Simulation summary

With LDA, we obtain for CuAl₂S₄ (R3m) (remark: doubtful: it includes the strain energy of another functional's geometry) a ΔE_f of -0.87 eV atom⁻¹.

With PBEsol, we obtain for W₅Mo(010) surface (Cmmm) (film thickness 4.5 Å) a surface energy σ of 3.36 J m⁻².

As measured, GaTe0.5Se0.5 (alloy, monoclinic, C2/m) has a band gap of 1.8 eV (nanostructure, photoluminescence). Calculations on a sheet of Ga2TeSe (Cm) (1 layer) with PBE+D3(BJ) yield a calculated VBM–CBM gap of 1.32 eV.

Calculations on In₂AlAsSb₂(010) surface (Imm2) (film thickness 6.6 Å) with PBEsol yield an ionization potential of 4.81 eV.

Calculations on a Sb_{Zn} center in MgZnO₂ (P4/mmm) (+3% biaxial strain in the (001) plane, 1/8 doping) with PBE yield a lattice parameter a of 3.131 Å, a cell parameter along the c axis of 4.332 Å, an average distance from the dopant site to its 6 nearest neighbors of 2.287 Å and a volume change per atom of 3.584 %.

Calculations on D0c Pt₃Al(101) surface (film thickness 6.7 Å) with PBEsol yield a work function of 5.25 eV.

With PBE+D3, we obtain for Sn₄S₇Se (Cm) a directionally averaged hole effective mass (harmonic mean) of 0.766 m_0.

With LDA, we obtain for the (001) surface of Si2C3 (C2/m) (16.9 Å film) a work function of 5.45 eV.

Calculations on a Cu_{Cd} center (next to 4 S) in HgCd₂S₂Se (P3m1) (site fraction 1/8) with HSE06 (remark: doubtful) yield a net magnetic moment of the simulation cell (spin only) of 0.000 Bohr magnetons and a maximum local spin moment of 0.000 Bohr magnetons.

Calculations on a Ba_{Sr} center in MgCu2-type SrAl₂ (Fd3̄m) (25% Ba-doped) with PW91 yield a density of states within about 0.4 eV of the Fermi energy of 0.516 states/eV per atom.

With r2SCAN, we obtain for Ga substituting for In in wurtzite InN (P63mc) (1 in 18) a lattice parameter a of 3.530 Å, a cell parameter along the c axis of 5.699 Å, an average distance from the dopant site to its 4 nearest neighbors of 1.991 Å and a volume change per atom of -1.666 %.

With MACE-MPA-0 (machine-learned potential), we obtain for Nb₄CNS₂ (P3̄m1) (remark: without LO-TO splitting) a top zone-centre optical mode of 444 cm^-1.

With PBEsol, we obtain for Si₅CGe₄ (R3m) a volume per atom of 19.0 Å^3/atom.

When GeP (C2/m) is measured, the volume is 20.75 Å³/atom (90 K, diffraction). With MACE-MPA-0+D3(BJ) (machine-learned potential), we obtain for GeP (C2/m) a volume per atom of 20.7 Å^3/atom.

With LAK, we obtain for a neutral Al vacancy (site 2 of 2) in ScBiAl2O6 (R3) (40-atom cell, from the pure elements) (remark: doubtful: it includes the strain energy of another functional's geometry) an energy of formation of 10.26 eV.

Calculations on an Al_{Cu}[0] center (next to 7 Al and 4 Cu) in AgCu₄Al₅ (Cm) (pure-element reservoirs, 30-atom supercell) with PBE (remark: doubtful: it includes the strain energy of another functional's geometry) yield an energy of formation of 1.23 eV.

With PBE+D3(BJ), we obtain for In₂SeS (P6̄m2) a single-crystal elastic constant C13 of 13.66 GPa, a single-crystal elastic constant C33 of 37.58 GPa and a single-crystal elastic constant C44 of 11.52 GPa.

Calculations on a V_{Ge}[0] center in LaAlGe (I4₁md) (30-atom supercell) with PBE yield a mean outward relaxation of the nearest neighbours around the defect of -0.254 Å and a largest host-atom relaxation distance of 0.294 Å.

With PBE+D3(BJ), we obtain for a 2D sheet of InS (P6₃/mmc) (1-layer-thick film) an energy of cleavage of 0.29 J m⁻².

With MS2, we obtain for a Mo_{W} center in WGe₂ (I4/mmm) (site fraction 1/9) a density of states within about 0.4 eV of the Fermi energy of 0.251 states/eV per atom.

With MACE-MPA-0 (machine-learned potential), we obtain for a V_{Hf}[0] center in HfTe₂ (P3̄m1) (Hf-rich limit, 27-atom supercell) (remark: doubtful: it includes the strain energy of another functional's geometry) an energy of formation of 3.77 eV.

With PET-MAD-S 1.6 (machine-learned potential), we obtain for In₈Al₂P₆SbAs₃ (Pm) a polycrystalline shear modulus in the Voigt-Reuss-Hill approximation of 29.00 GPa, a Young's modulus E in the Hill approximation of 75.21 GPa, an ω_max(Γ) of the simulation cell of 388.8 cm^-1, an excess enthalpy over a mechanical mixture of R3m In₄AlP₃As₂ and R3m In₄AlP₃Sb₂ of -0.342 meV per atom, a polycrystalline Poisson's ratio ν (Hill average) of 0.297 and a Vickers hardness (empirical model) of 4.379 GPa.

With HSE06@PBE, we obtain for the (11-20) surface of PbSnO2 (R3m) (3.8 Å film) a calculated lowest direct bandgap of 3.033 eV.

Calculations on RbSrAu₁₀ (P6/mmm) with SevenNet-0 (machine-learned potential) yield a ΔE_f of -0.32 eV atom⁻¹.

With PBE, we obtain for a Ga_{Si} center (site 3 of 5) in Ge₃Si₅ (P3m1) (site fraction 1/20) (remark: doubtful: it includes the strain energy of another functional's geometry) a substitutional energy of 0.25 eV.

With PBE, we obtain for a 2D sheet of WMoTeSe₃ (remark: doubtful: it includes the strain energy of another functional's geometry) a mixing energy relative to isostructural WMoTe₄ and WMoSe₄ sheets of 9.390 meV per atom.

Calculations on InAlTe₂ (P6̄m2) with rev-vdW-DF2 yield a volume per atom of 33.8 Å^3/atom.

With PBE, we obtain for a 2D sheet of Mo₂SSe₃ (P2/m) (layer count 3) a calculated lowest direct bandgap of 1.274 eV.

With PBEsol, we obtain for SnSi₂S₃O₃ (P1) a directionally averaged hole effective mass (harmonic mean) of 1.881 m_0 and an excess enthalpy over a mechanical mixture of C2 SnSi₂O₆ and C2 SnSi₂S₆ of 38.08 meV per atom.

With PBE, we obtain for CoCu₃(001) surface (C2/c) (film thickness 7.0 Å) (remark: doubtful: it includes the strain energy of another functional's geometry) a surface energy σ of 2.09 J m⁻².

Calculations on Si₅Ge₄Sn (R3m) with GFN1-xTB (tight binding) yield a polycrystalline shear modulus in the Voigt-Reuss-Hill approximation of 34.08 GPa, a Young's modulus E in the Hill approximation of 88.57 GPa, a single-crystal elastic constant C11 of 121.8 GPa, a single-crystal elastic constant C12 of 51.89 GPa, a single-crystal elastic constant C13 of 43.40 GPa and a single-crystal elastic constant C33 of 141.9 GPa.

With PBEsol, we obtain for B2 GaCo a density of states within about 0.2 eV of the Fermi energy of 0.634 states/eV per atom and an average Fermi velocity of 2.516 10⁵ m/s.